At the r2SCAN+rVV10 level, BiBa3BO3 (P-42_1m) shows a volume of 24.6 Å³/atom. According to r2SCAN+rVV10, CrBrCl (Cm) has a volume of 24.4 Å³/atom. According to r2SCAN+rVV10, ReTeS (F-43m) has a volume of 21.3 Å³/atom. Experiment gives it a volume of 21.11 Å³/atom (296 K, diffraction). According to r²SCAN, Ta4MgLiO12 (Cmmm) has a volume of 11.5 Å³/atom. According to r²SCAN, HgPtSrBa (F-43m) has a volume of 29.5 Å³/atom. At the r2SCAN+rVV10 level, NiKGe (P4/nmm) shows a volume of 22.5 Å³/atom. According to r²SCAN, Ir2AcP (Cmcm) has a volume of 19.4 Å³/atom. At the r²SCAN level, LaCuTe2 (P21/c) shows a volume of 28.3 Å³/atom. According to rev-vdW-DF2, HgCl2 (P-3m1) has a volume of 25.8 Å³/atom. Experimentally, HgCl2 (Pnma) has a volume of 27.37 Å³/atom (diffraction). At the r2SCAN+rVV10 level, Be2BaO3 (R-3m) shows a volume of 12.8 Å³/atom. At the r2SCAN+rVV10 level, Cs4PbCl6 (R-3c) shows a volume of 37.0 Å³/atom. At the r²SCAN level, Pd2ZrHfCa (I4mm) shows a volume of 20.7 Å³/atom. At the PBE level, IrSi (P6_3/mmc) shows a volume of 15.2 Å³/atom. In the lab, IrSi (Pnma) shows a volume of 13.99 Å³/atom (diffraction). At the r²SCAN level, Al2GaCu2 (P-3m1) shows a volume of 14.6 Å³/atom. At the r²SCAN level, Pb3BrF5 (R3m) shows a volume of 19.0 Å³/atom. At the r²SCAN level, Sr3EuRhO6 (R-3c) shows a volume of 14.4 Å³/atom.